{"compound": "tetragonal HfTi5N6", "space_group": "P4/mmm, #123", "method": "HSE", "volume [Å³/atom]": 10}
{"compound": "TiZn2Si", "space_group": "P4/mmm", "system": "+1% biaxial strain in the (001) plane", "method": "MACE-MPA-0 (machine-learned potential)", "volume [Å³/atom]": 14}
{"compound": "rhombohedral VRuCoSi3", "space_group": "R3m, #160", "system": "biaxially strained by +1% in the (0001) plane", "method": "N12", "volume [Å³/atom]": 14}
{"compound": "trigonal RaBa2Se3", "space_group": "P-3m1, #164", "method": "HSE", "volume [Å³/atom]": 38}
{"compound": "tetragonal K2CdSiSe4", "space_group": "I-42m, #121", "method": "GGA-PBEsol", "volume [Å³/atom]": 26}
{"compound": "monoclinic Ti6Al3C2N", "space_group": "Cm, #8", "method": "r²SCAN", "volume [Å³/atom]": 14}
{"compound": "orthorhombic Ti2IrCo5", "space_group": "Amm2, #38", "method": "GGA-PBEsol", "volume [Å³/atom]": 12}
{"compound": "ZrNb2ReS8", "space_group": "P3m1", "system": "-1.6% biaxial strain in the (0001) plane", "method": "rVV10", "volume [Å³/atom]": 20}
{"compound": "tetragonal TaRhZn2", "space_group": "P4mm, #99", "method": "HSE", "volume [Å³/atom]": 15}
{"compound": "monoclinic Cd2Zn3S3Te2", "space_group": "Cm, #8", "method": "Stillinger-Weber (force field)", "volume [Å³/atom]": 25}
{"compound": "dreyerite (bismuth vanadium tetraoxide)", "system": "uniaxial [001] strain of +1.5%", "expt.": "unstrained BiVO4 (I41/amd): volume 14.63 Å³/atom (diffraction)", "method": "r²SCAN", "volume [Å³/atom]": 14}
{"compound": "TiCuGa2", "space_group": "P4/mmm", "method": "r2SCAN+D3(BJ)-ATM", "volume [Å³/atom]": 14}
{"compound": "trigonal HfTaSi2C4", "space_group": "P3m1, #156", "method": "HSE", "volume [Å³/atom]": 13}
{"compound": "monoclinic ordered Hf0.75Ti0.25O2", "space_group": "C2/m, #12", "system": "biaxially strained by -1.6% in the (001) plane", "method": "GGA-PBEsol", "volume [Å³/atom]": 12}
{"compound": "monoclinic K2ThCl4IBr", "space_group": "Cm, #8", "method": "HSE", "volume [Å³/atom]": 38}
{"compound": "monoclinic Sr6SbAs2Br3", "space_group": "C2/m, #12", "method": "GGA-PBEsol", "volume [Å³/atom]": 33}
{"compound": "monoclinic nickel diarsenide", "space_group": "C2/c, #15", "expt.": "NiAs2 (Pnnm): volume 16.29 Å³/atom (diffraction)", "method": "r²SCAN", "volume [Å³/atom]": 18}
{"compound": "trigonal CsYBiH", "space_group": "P3m1, #156", "method": "HSE", "volume [Å³/atom]": 39}
{"compound": "tetragonal YGaO2S", "space_group": "P4mm, #99", "method": "TM", "volume [Å³/atom]": 15}
{"compound": "tetragonal Mg5InSi", "space_group": "P4/mmm, #123", "method": "GGA-PBEsol", "volume [Å³/atom]": 22}
{"compound": "BiSAt", "space_group": "P21/m", "system": "+3% uniaxial strain along [100]", "method": "r2SCAN+D3(BJ)", "volume [Å³/atom]": 37}
{"compound": "tetragonal TaMo4", "space_group": "I4/m, #87", "system": "biaxially strained by +2.4% in the (001) plane", "method": "EAM (force field)", "volume [Å³/atom]": 16}
{"compound": "wurtzite gallium monophosphide", "expt.": "GaP (F-43m): volume 20.24 Å³/atom (diffraction)", "method": "r2SCAN+D4", "volume [Å³/atom]": 20}
{"compound": "GaAl5Sb3As3", "space_group": "P3m1", "method": "r2SCAN+SOC", "volume [Å³/atom]": 26}
{"compound": "tetragonal Sr4Ti3O10", "space_group": "I4/mmm, #139", "system": "biaxially strained by -0.8% in the (110) plane", "method": "r²SCAN", "volume [Å³/atom]": 12}
{"compound": "monoclinic Ba3SrCu4Sb4", "space_group": "C2/m, #12", "method": "GGA-PBEsol", "volume [Å³/atom]": 27}
{"compound": "rhombohedral CoNiO3", "space_group": "R-3, #148", "method": "r²SCAN", "volume [Å³/atom]": 9}
{"compound": "Mg2SiGeSb4", "space_group": "I-4", "method": "HSE", "volume [Å³/atom]": 31}
{"compound": "tetragonal Sc2CuGa", "space_group": "P4/mmm, #123", "method": "r²SCAN", "volume [Å³/atom]": 18}
{"compound": "monoclinic Mg4TaNbN6", "space_group": "C2, #5", "method": "HISS", "volume [Å³/atom]": 12}
{"compound": "monoclinic K2CuF2Br2", "space_group": "C2/m, #12", "method": "r²SCAN", "volume [Å³/atom]": 22}
{"compound": "cubic Hf2VW", "space_group": "Fm-3m, #225", "method": "r²SCAN", "remark": "doubtful", "volume [Å³/atom]": 18}